formula; space group; system; functional; remark; result; experiment
Al4Ni2Mn; No. 166; -; PET-OMat-S (machine-learned potential); -; K_0 123 GPa; -
GaIn3P3As; No. 8; at the lattice parameters of In3GaP3Sb; DFT-r2SCAN; -; "strong-absorption onset (α = 10 μm⁻¹) 1.975 eV; reflectance R at λ = 589 nm 37.01 %; index of refraction n for 589 nm light 3.991; extinction coefficient κ (λ = 589 nm) 0.660; index of refraction n for 193 nm light 1.243; extinction coefficient κ (λ = 193 nm) 2.496"; -
Cd8Mg2S6TeSe3; No. 6; 2 GPa; HSEsol; -; calculated direct gap E_g,dir 1.637 eV; -
LaY2RhPd2Al3; Amm2; +1.5% uniaxial strain along [001]; DFT-PBEsol; -; V/N 19.8 A^3/atom; -
Al4Ti3Ru; No. 123; -; DFT-r2SCAN; -; ΔH_f -0.47 eV per atom; -
Gd3SbO3; No. 12; -; DFT-PBEsol; not the ground state; "unit cell dimension a 13.19 Å; cell length b 3.865 Å; cell length c 11.77 Å; density ρ 8.096 g/cc; mean nearest-neighbour distance 2.369 Å; lattice angle β of the conventional cell 118.7 deg"; a = 13.272, b = 3.897, c = 11.878 Å (293 K, X-ray diffraction, on the paper's own axes)
SnCe2LaO; No. 123; -; DFT-PBEsol; -; "density ρ 7.967 g/cc; mean nearest-neighbour distance 2.623 Å; unit cell dimension a 4.811 Å; cell length c 4.986 Å; ⟨d⟩ from the Ce site to its 2 NNs 2.406 Å"; -
Cu3NiCo; No. 44; -; r2SCAN+rVV10; doubtful: it includes the strain energy of another functional's geometry; ΔH_f 0.06 eV per atom; -
CuY3O6; No. 2; -; DFT-PBEsol; -; ΔH_f -2.88 eV per atom; -
Pt2SnHfTe8; No. 12; -; rev-vdW-DF2; -; V/N 28.0 A^3/atom; -
anatase titanium dioxide; -; -; GFN1-xTB (tight binding); -; V/N 10.2 A^3/atom; volume = 11.17 Å³/atom (diffraction)
Pb2Sn4S3Te3; No. 6; -; DFT-PBEsol; -; V/N 28.1 A^3/atom; -
CH3N3O2Se; No. 2; 8 GPa; r2SCAN+D3(BJ); without LO-TO splitting; top zone-centre optical mode 3251 cm-1; -
SnSc3O; No. 221; -; DFT-r2SCAN; -; calculated band-gap energy 0.00 eV; -
Zn5Be2S7; No. 160; (0001) biaxial strain, ε = +1%; DFT-PBEsol; -; "hole eff. mass (directional harmonic avg.) 0.517 m0; energy difference ΔE with respect to the unstrained lattice 1.632 meV/atom; avg. in-plane stress (+ = tension) 1.606 GPa"; -
Ga2ScN3; No. 38; -; DFT-HSE06; -; "density ρ 5.311 g/cc; mean nearest-neighbour distance 1.981 Å; unit cell dimension a 4.532 Å; cell length b 3.442 Å; cell length c 18.15 Å; ⟨d⟩ from the Ga site to its 5 NNs 2.096 Å"; -
Ge4S2SeTe; No. 123; -; DFT-r2SCAN; -; "unit cell dimension a 3.978 Å; cell length c 11.22 Å; density ρ 5.250 g/cc; mean nearest-neighbour distance 2.760 Å"; -
Mg3Pb3SSe5; No. 156; [0001]–[1-100] shear strain: +4.5%; SevenNet-0 (machine-learned potential); -; "energy difference ΔE with respect to the unstrained lattice 5.054 meV/atom; shear stress τ 1.484 GPa"; -
silver antimony sulfide; No. 62; -; DFT-HSE06; -; CBM effective mass 0.37 m0; -
HgPbSSe; No. 10; -; DFT (LDA); -; DOS near E_F (about ±0.2 eV) 0.262 states/eV per atom; -
AlW6Ti; No. 166; -; DFT-PBEsol; without LO-TO splitting; top zone-centre optical mode 317 cm-1; -
Pd4NdLa2Mg4; No. 71; at the lattice parameters of Mg4La2NdAg4; DFT-PBEsol; -; maximum spin magnetic moment on a single atom 3.247 μB; -
ZrSnO3; No. 99; -; DFT-PBEsol; without LO-TO splitting; top zone-centre optical mode 579 cm-1; -
body-centered cubic lithium metal; -; -; DFT-PBEsol; -; "C44 10.72 GPa; ν (Hill average) 0.359"; C44 = 8.89 GPa (bcc, single crystal, 298 K), Poisson's ratio = 0.3734 (cubic, 298 K)